[r2SCAN+rVV10] Cs2CO3 in P21/c, (11-1) surface: surface energy γ = 0.3 J m-2
[r²SCAN] AgRb2Se4V in Fddd: electronic contribution to the dielectric constant from r2SCAN = 4.99
[r²SCAN] BaCa2RuO5 in Immm, (011) surface: surface energy γ = 1.0 J m-2
[r²SCAN] LaPd3Pt2(30-31) surface in P6/mmm: WF = 4.2 eV
[PBEsol] AlO32Sn15 in Fmmm: shear elastic modulus = 89 GPa, modulus of elasticity in tension = 231 GPa
[r2SCANh] AgAlCd2O4 in I-42m: theoretical energy gap = 1.1 eV
[r²SCAN] FePt4(121) surface in I4/m (remark: on (121), S next to Fe and Pt, H to Pt): r2SCAN final-state (FS) energy of H2S split into neighbouring adsorbates = -1.53 eV
[r2SCAN+rVV10] NbNiTe5 in Cmcm, (010) surface, no spin: WF = 4.9 eV
[HSE06] Al40AsO96Sc23 in C222: theoretical band-gap energy (incl. SOC) = 5.02 eV
[HSE06] Sn2O3 in R-3, neutral O vacancy: ΔM_tot per vacancy = 0.00 μ_B
[r²SCAN] Ga4C3 in R-3m: net magnetization = 0.0 Bohr magnetons per atom
[r²SCAN] Cu3Se4Ti in P-43m: cell volume per atom = 22 Å³/atom
[r²SCAN] Zr5O2N in C2/c, interstitial Cl (remark: with one O atom pushed out of its site): change in cell volume induced by one extra chlorine atom = 13.0 Å^3
[r2SCAN+rVV10, against HSE06's band edges] C2F6 (perfluoroethane) in C2/m, Cl in an interstitial position (Cl_i): donor transition level below the conduction band minimum = 9.70 eV, acceptor level position above Ev = 5.99 eV, trap depth of the deepest defect level, relative to the nearest band edge = 5.18 eV
[r²SCAN] Dy5Zn3 in P4/mmm, (104) surface: WF = 3.5 eV
[r²SCAN] Gd2Mo4O15 in P-1, neutral O vacancy (VO), O-rich chemical potentials: ΔEf = 3.2 eV
[r²SCAN] Ga3La3Ni2 in C2/m: compression modulus = 65 GPa
[r2SCAN+D4] Bi3Hf4Te in Pmmn: net magnetization = 0.0 Bohr magnetons per atom
[r2SCANh] Bi3InTe6 in R3m: theoretical minimum direct band gap = 1.30 eV, crystallographic density Dx = 7.11 g/cm³, signed distance to the hull of all other phases (positive above) = 24 meV/atom
[r2SCAN+U, scaled to measurement] MgCl2·2H2O in C2/m: Mn²⁺ emission energy (r2SCAN+U) = 2.00 eV
[RPA on RPBE's orbitals, for r2SCAN+rVV10's lowest face] AlOY3 in Pm-3m: γ_RPA = 1.22 J m-2
[r²SCAN] Sr2CuO3 (distrontium cuprate) in Immm: elongation of the equilibrium crystal shape = 1.06, Wulff shape flatness = 1.22, fraction of the Wulff shape covered by the predominant {hkl} family = 37 %, Wulff-shape surface energy Σγ_hkl A_hkl/ΣA_hkl = 0.849 J m-2, formation energy at a particle size of 5 nm = -2.210 eV/atom, Wulff crystal sphericity = 0.86
[r²SCAN] Ga5V2 in P4/mbm: cell volume per atom = 15 Å³/atom; vs expt.: volume = 15.47 Å³/atom (diffraction)
[r²SCAN] LiPd3Si2 in P2_1/m: formation enthalpy = -0.6 eV/atom
[r2SCAN+rVV10] As16Cd3CoIn8Sn4 in I-4m2: compression modulus = 60 GPa
[RPBE] CaCu9Ga4(001) surface in I4/mcm: DFT-RPBE adsorption energy E_ads of H = -0.027 eV
[r2SCAN+rVV10] Bi3Ca10Pb3 in P-62m: mean E_vac for a set of vacancies = 1.46 eV
[r2SCAN+U, scaled to measurement] orthorhombic magnesium silicon nitride in Pna2_1 (remark: relaxed in a mixed state, so perhaps too high): Mn²⁺ emission energy (r2SCAN+U) = 2.20 eV
[r2SCAN+rVV10] Ba4I3In(110) surface in P2/c: surface energy γ = 0.4 J m-2
[r2SCAN+rVV10] O12Tl6W in R-3: net magnetization = 0.0 Bohr magnetons per atom
[r²SCAN] O25Ta9V in I-4: net magnetization = 0.0 Bohr magnetons per atom
[r²SCAN] AgAu31S16 in R-3m, (01-15) surface (remark: perhaps lowered by a distortion): surface energy γ = 0.5 J m-2